Simulation summary

ordered WReSe2.5Te1.5 in P3m1, trigonal | r²SCAN+D3(BJ) | computed band gap: 0.0 eV
LaCrO3 in R-3c | HSE06 | computed band gap: 4.5 eV; vs observed: LaCrO3 (Pnma): band gap = 3.21 eV (powder)
O1 P1 Si1 V1 in Pmc21, orthorhombic | vdW-DF2 (remark: not the ground state) | computed band gap: 0.0 eV
Cs2 Cu1 K1 Rb2 Sb2 in R-3m, rhombohedral, (10-10) biaxial strain, ε = +1% | GW (G₀W₀@r²SCAN) | computed band gap: 1.6 eV
Al2 Ca6 O1 in Fm-3m, cubic, cell parameters taken from Ca6In2O | HISS | computed band gap: 0.0 eV
C10H5F5Fe in P21/m, monoclinic, P = 3 GPa | HSE06+D3 | computed band gap: 4.9 eV
S2 Ta1 in R-3m, rhombohedral, -3% [11-20] uniaxial strain | r²SCAN+D3(BJ) | computed band gap: 0.0 eV
C2HCl5 in Pnma, orthorhombic, P = 1 GPa | HSE06+D3 | computed band gap: 6.2 eV
S1 Se9 Sn3 Zr2 in P3m1, trigonal | B3PW91 | computed band gap: 1.3 eV
MgCd3ZnS3Se2 in Cm, Cm order with 37% unlike pairs | HISS | computed band gap: 2.7 eV
Al2 Lu1 O6 Y1 in P-3m1, trigonal, +2% axial strain along [1-100] at fixed cross-section | HSE06 | computed band gap: 5.2 eV
In1 Li2 S4 Sc1 in P2221, orthorhombic | sX-LDA | computed band gap: 3.3 eV
Ni2 Pd1 Si2 in I4/mmm, tetragonal, P = 6 GPa | rSCAN | computed band gap: 0.0 eV
Ti2Sn2S7Se in P3m1, on the lattice of Hf2Sn2S7Se | HISS | computed band gap: 1.4 eV
O6 Ru1 Sr2 Y1 in C2/m, monoclinic | PBEsol | computed band gap: 0.0 eV
Cr1 Cu2 S4 in I-42m, tetragonal | rev-vdW-DF2 | computed band gap: 0.3 eV
Ag1 Sb1 Te2 in Cmmm, orthorhombic, cell parameters taken from AuSbTe2 | HSE06 | computed band gap: 0.0 eV; vs observed: unstrained Ag1 Sb1 Te2 (alloy, Fm-3m): band gap = 0.38 eV (infrared diffuse reflectance edge)
B1 S1 Sb1 in R-3m, rhombohedral | mBEEF | computed band gap: 0.0 eV
Al1 Ga6 Mg1 in P4/mmm, tetragonal, P = 5 GPa | HSEsol | computed band gap: 0.0 eV
Hf1 Ir1 Sb1 in P4/nmm, tetragonal | HSE06 | computed band gap: 0.0 eV
Ca2LaNaSe4 in Cmmm, on the lattice of Ca2LaAgSe4 | HSE12s | computed band gap: 2.7 eV
Ti4AlGa in Cmmm, on the lattice of V4AlGa | LDA | computed band gap: 0.0 eV
S9 Sb8 in R-3m, rhombohedral | optPBE-vdW | computed band gap: 0.0 eV
MnF3 in Pm-3m, no spin | LDA | computed band gap: 0.0 eV